| formula | symmetry | system | theory | remark | result | experiment |
|---|---|---|---|---|---|---|
| Au3Pt/Ir/Ag(111), 150 °C | - | - | PBE | - | M-CO stretch of atop CO 501 cm⁻¹; C-O stretch of atop CO 2054 cm⁻¹ | - |
| BaPd₂Ga₂ | I4/mmm, No. 139 | - | PBEsol, for its lowest face | - | surface energy 0.80 J/m²; work function 1.83 eV | - |
| NaAlTe₂ | I4̄2d, No. 122 | - | r2SCAN+rVV10 | - | density 3.84 g/cm³; energy above competing phases 8 meV/atom; cohesive energy 3.27 eV/atom | - |
| BaSnOI₂ | C2/m, No. 12 | - | r2SCAN+rVV10 | - | formation energy -1.8 eV/atom | - |
| GdGaAl | P6̄m2, No. 187 | - | r2SCAN meta-GGA | - | formation energy -0.6 eV/atom | - |
| Zn₃WCl₁₂ | P3̄1m, No. 162 | - | G0W0@r2SCAN | - | calculated band gap by G0W0 3.47 eV | - |
| Gd₅Pt₂Sb | I4/mcm, No. 140 | - | r2SCAN meta-GGA | - | net magnetic moment 4.8 μB/atom | - |
| alpha-LiAlO₂ | R3̄m, No. 166 | element: Li, temperature: 600, vacancies: 2 | PET-MAD corrected by r2SCAN, by classical dynamics | an upper limit | log10 of Li's tracer diffusion coefficient (or its upper limit) at 600 K with 2% of its sites empty, in dynamics under a potential corrected by DFT -8.08 cm²/s; log ionic conductivity of Li (or its upper limit) at 600 K with 2% of its sites empty -3.11 log₁₀ of S/cm | - |
| ZrAs2O7 | P21/c | - | r2SCAN meta-GGA | - | volume 16 Å³/atom | - |
| YGa | Pm3̄m, No. 221 | - | r2SCAN meta-GGA | - | formation energy -0.6 eV/atom | YGa (Cmcm): formation enthalpy -140 kJ/mol (powder, high-temperature direct synthesis calorimetry) |
| SnS, doped with 10^19.11 cm⁻³ Na, grown at 390 °C with anion share 1 | - | - | HSE (33% exact exchange) with charged-cell correction | - | acceptor level 0.00140 eV | - |
| ScInF₆ | P312, No. 149 | - | r2SCAN+rVV10 | - | volume 16 Å³/atom | - |
| CaPd₂Ge₂(001) surface | I4/mmm, No. 139 | - | r2SCAN+rVV10 | - | surface energy 1.3 J/m2 | - |
| Na₂PdP₂ | Cmcm, No. 63 | - | HSE06 hybrid DFT | - | calculated least direct gap 1.07 eV | - |
| Cu on Rh(100), at 440 K and 0.2 ML/s | - | - | PBE barriers and bonds in kinetic Monte Carlo | - | log10 of the islands per cm² 12.06; seed left bare at 1 ML 8.14 % | - |
| Ca₃Mg₂Bi₂Te₂ | R3̄m, No. 166 | - | r2SCAN meta-GGA | - | volume 31 Å³/atom | - |
| CeNi4Cu | P-6m2 | (10-10) surface | learned potential, on a structure that it relaxed and DFT didn't | - | adsorption energy of N by a learned potential, on a structure that it relaxed and DFT didn't -1.13 eV | - |
| ScZrNi₂Pb₂ | P2₁/m, No. 11 | - | r2SCAN meta-GGA | - | density 9.83 g/cm³; energy above competing phases 142 meV/atom; cohesive energy 4.44 eV/atom; states at Fermi level 0.42 per eV per atom | - |
| Co₂Ni₂As₃Te₂ | R3m, No. 160 | - | r2SCAN meta-GGA | - | formation energy -0.2 eV/atom | - |
| CaIn(111) surface | Pm3̄m, No. 221 | - | r2SCAN meta-GGA | - | surface energy 0.8 J/m2 | - |
| Te in a 1.9 µm thick Si layer doped at 1 × 10¹⁶ cm⁻³ | - | - | PBE plus HSE06's difference at one k-point, with HSE06 band edges | - | first level above the valence edge 0.643 eV; last level's depth under the conduction edge 0.210 eV | - |
| β-Ga₂Se₃(010) surface | - | - | r2SCAN+rVV10 | - | semilocal ionisation energy 5.53 eV; semilocal electron affinity 3.84 eV | - |
| Ba2CrO4 | Pnma | - | r2SCAN+U | - | volume 17 Å³/atom | Ba2CrO4 (Pna21): volume 16.76 Å³/atom (diffraction) |
| Tl₂Ge₂SiO₅ | C2, No. 5 | - | HSE06 hybrid DFT | - | formation energy -1.5 eV/atom | - |